Computed values

tungsten manganese oxide WMnO₄ [Cmmm, #65] by HSE06 (remark: doubtful) => calculated E_g 1.28 eV
Na₂InSbBr₆ [R3, #146] by HSE06 => calculated E_g 2.55 eV
Cd2SnGeP4 [I-4], +1.2% biaxial strain in the (100) plane by MACE-MPA-0+D3(BJ) (machine-learned potential) => E_strain 1.403 meV atom⁻¹, half-trace of the in-plane stress tensor (compression negative) 0.782 GPa
HBr phase III, P = 0.5 GPa by HSE06+D3 => lowest optical-branch frequency at the BZ center (negative for an imaginary mode) 42.62 1/cm
calcium magnesium telluride CaMgTe₂ [R3̄m, #166], (0001) plane strained biaxially by -2.4% by r²SCAN => V/N 28.4 Å^3/atom
ordered Sc₀.₅Al₀.₅N [P2/m, #10] by PET-OMat-S (machine-learned potential) => formation energy from the elements -1.52 eV atom⁻¹
Ge₂Sn₃S₄Se₆ [P3m1, #156] by rVV10 => V/N 24.2 Å^3/atom
zirconium niobium vanadium nitride ZrNbVN₃ [P6₃22, #182] by MACE-MPA-0 (machine-learned potential) => bulk modulus B_0 276 GPa
BeHg₃S₂Te₂ [R3m, #160] by PBEsol => bulk modulus B_0 53 GPa
NiAs-type IrSn, (112̄0) plane strained biaxially by +1.5% by optB88-vdW (remark: without LO-TO splitting) => highest Γ-point phonon frequency 163 1/cm
WC-type MoP, (112̄0) plane strained biaxially by +1% by PBEsol => lowest optical-branch frequency at the BZ center (negative for an imaginary mode) 400.3 1/cm, dimensionless electron–phonon coupling λ_el-ph 0.276, electron MFP at 300 K 10.72 nm
InGa₃As₃Sb [P3m1, #156] by PET-MAD-S 1.6 (machine-learned potential) => bulk modulus B_0 57 GPa
KAuSeS [Pmc2₁, #26] by PBEsol+D3(BJ) (remark: doubtful) => mean clamped-ion dielectric constant 7.287, mean long-wavelength refractive index 2.700
ordered AlP₀.₄As₀.₆ [I4̄m2, #119] by r²SCAN => length of lattice vector a 3.960 Å, lattice parameter c 27.95 Å, density 3.194 g/cm³, mean nearest-neighbour (NN) spacing 2.418 Å, shortest As nearest-neighbour distance 2.445 Å, first-shell As bond distance (max.) 2.447 Å
cinnabar (HgS) by rVV10 (remark: without LO-TO splitting) => highest Γ-point phonon frequency 309 1/cm [measured: highest zone-centre phonon = 342 cm⁻¹ (Raman and infrared spectroscopy)]
magnesium palladium tin germanide Mg₄Pd₂SnGe [P6̄m2, #187] by PBEsol => lowest optical-branch frequency at the BZ center (negative for an imaginary mode) 55.34 1/cm